First-principles data

crystal & space group & case & functional & remark & result & observed \\
\hline
orthorhombic Mn$_{3}$Pt$_{5}$ & Cmmm & - & r²SCAN + SOC & - & magnetic anisotropy constant 0.28 MJ/m³; magnetic anisotropy energy 0.070 meV per magnetic atom; magnetic anisotropy field 1.7 T; magnetic hardness parameter 1.42; bound on the energy product 35 kJ/m³ & - \\
rhombohedral barium carbonate (BaCO$_{3}$) & R3m & evaluated at temperature T = 300 K & r2SCAN & - & lattice thermal conductivity 3.1 W/(m K); isotopically pure lattice thermal conductivity 3.2 W/(m K); lattice thermal conductivity in 100 nm grains 2.5 W/(m K); lattice thermal diffusivity 1.7 mm²/s; heat capacity weighted anharmonic linewidth percent of frequency 2.4 & BaCO3 (Pnma): thermal conductivity = 2.3 W/(m K) (polycrystal, 99% dense, 308 K, steady state) \\
orthorhombic Ba$_{2}$OSe & Pmn2$_{1}$ & point defect H$_{\mathrm{i}}$, Δμ at the growth limit of lowest defect ΔH$_{f}$ & r²SCAN+rVV10 with HSE06 band edges & - & formation energy with Fermi level in mid gap 0.39 eV & - \\
monoclinic Mg$_{8}$Pd$_{2}$Pt & C2/m & - & r2SCAN & - & field gradient Vzz (Pt) -7.10 ×10²¹ V/m²; field gradient's asymmetry (Pt) 0.33 & - \\
CdS2O7 & P21/c & at 300 K & r2SCAN & - & four phonon percent of heat carrying phonons scattering 7; tunnelling percent of conductivity 26 & - \\
Cs3BiF7 & Cm & - & r2SCAN & - & volume 23 Å³ per atom & - \\
tetragonal LaMgIrGe$_{2}$ & I$\bar{4}$m2 & Ir-193 Mossbauer data & r2SCAN & - & quadrupole splitting (Ir) -0.33 mm/s; field gradient Vzz (Ir) -2.15 ×10²¹ V/m²; field gradient's asymmetry (Ir) 0.00 & - \\
tetragonal GaAlSb$_{2}$ & I$\bar{4}$2d & point defect H$_{\mathrm{i}}$ & DD-RSH-CAM & - & transition level above valence band (+1/-1) 0.47 eV; transition level below conduction band (+1/-1) 0.99 eV & - \\
monoclinic MgZnTe$_{2}$ & Cm & - & r²SCAN+rVV10 & - & rms displacement at 298 K (Mg, a) 0.139 Å; rms displacement at 298 K (Mg, b) 0.141 Å; rms displacement at 298 K (Mg, c) 0.136 Å; rms displacement at 298 K (Zn, a) 0.131 Å; rms displacement at 298 K (Zn, b) 0.134 Å; rms displacement at 298 K (Zn, c) 0.139 Å & - \\
trigonal Sn$_{2}$As$_{2}$Te$_{5}$ & P$\bar{3}$m1 & conduction-band electrons & r²SCAN + SOC & The undoped crystal's own electrons and holes change the coefficient by 10 μV/K or more up to 10¹⁹ per cm³ at 300 K, up to 10²⁰ at 600 K and up to 10²⁰ at 900 K, and the second set's often at heavier doping and lower temperature too. Those values, of which some even have their sign reversed, hang on the gap, and on giving electrons and holes the same relaxation time. r2SCAN usually makes a gap too narrow & Seebeck coefficient at 600 K (doping 1e+21 per cm³) -104 μV/K & - \\
cubic CaPt$_{4}$Ge$_{12}$ & Im$\bar{3}$ & - & r2SCAN & - & field gradient Vzz (Pt) 6.30 ×10²¹ V/m²; field gradient's asymmetry (Pt) 0.00 & - \\
orthorhombic CrBON & Pmc2$_{1}$ & - & r²SCAN + SOC & - & orbital moments (spins along a, Cr) -0.015 μB & - \\
C4H12CaO10 & P-1 & holes & HSE06 + SOC & The holes are so heavy that they may hop rather than move in bands, which the calculation assumes & highest power factor over relaxation time (300 K) 7.2 ×10¹⁰ W/(m K² s); highest power factor over relaxation time (600 K) 8.2 ×10¹⁰ W/(m K² s); highest power factor over relaxation time (900 K) 7.3 ×10¹⁰ W/(m K² s) & - \\
PbI$_{2}$/HfNI heterobilayer & - & - & r²SCAN+rVV10 with HSE06 band edges & - & electron barrier from the lower sheet into the upper -0.472 eV & - \\
orthorhombic V$_{2}$Ir$_{5}$Pt & Amm2 & - & r2SCAN & - & field gradient Vzz (Pt) -5.32 ×10²¹ V/m²; field gradient's asymmetry (Pt) 0.47 & - \\
trigonal VCrAl & P3m1 & - & r2SCAN & - & slowest magnon speed 150 km/s & - \\
Co2Ta9S6 & P-62m & - & r²SCAN + SOC & - & magnetic anisotropy constant 0.36 MJ/m³; magnetic anisotropy energy 0.34 meV per magnetic atom & - \\
La6BiAs4 & Cmcm & - & r²SCAN+rVV10 & - & nearest neighbours (La–As) 2.95 Å; nearest neighbours (La–Bi) 3.28 Å & - \\
trigonal zinc sulphide (ZnS) & P3m1 & holes & HSE06 + SOC & - & highest power factor over relaxation time (300 K) 10 ×10¹⁰ W/(m K² s); highest power factor over relaxation time (600 K) 30 ×10¹⁰ W/(m K² s); highest power factor over relaxation time (900 K) 52 ×10¹⁰ W/(m K² s) & - \\
monoclinic Sn$_{5}$TeS$_{4}$ & C2/m & conduction-band electrons & HSE06 + SOC & - & highest power factor over relaxation time (600 K) 34 ×10¹⁰ W/(m K² s); highest power factor over relaxation time (900 K) 61 ×10¹⁰ W/(m K² s) & - \\
Ti3Sn7O20 & Cmmm & Nb on Ti's site, site 4l at 0 0.5 0.3, in the growth that favours it most & r²SCAN with HSE06 band edges & further charges may be stable & formation energy with Fermi level in mid gap -0.88 eV & - \\
triclinic CoOs(NH$_{3}$)$_{6}$(SCN)$_{6}$ & P$\bar{1}$ & Os-189 Mossbauer data & r²SCAN+rVV10 & - & quadrupole coupling (Os) -15.03 mm/s; field gradient Vzz (Os) -21.1 ×10²¹ V/m²; field gradient's asymmetry (Os) 0.64 & - \\
rhombohedral germanium monotelluride & - & point defect Al$_{\mathrm{Ge}}$ & DD-RSH-CAM & - & zero phonon line (electron capture at charge 0) 0.32 eV; relaxation energy (electron capture at charge 0) 0.08 eV; emission peak if radiative (electron capture at charge 0) 0.23 eV; emission width at 300 K (electron capture at charge 0) 0.16 eV & - \\
hexagonal Sr$_{3}$Ta$_{6}$Si$_{4}$O$_{26}$ & P$\bar{6}$2m & point defect Vac$_{\mathrm{Si}}$, Δμ at the growth limit of lowest defect ΔH$_{f}$ & r²SCAN with HSE06 band edges & - & formation energy with Fermi level at valence band top (charge +4) 0.19 eV & - \\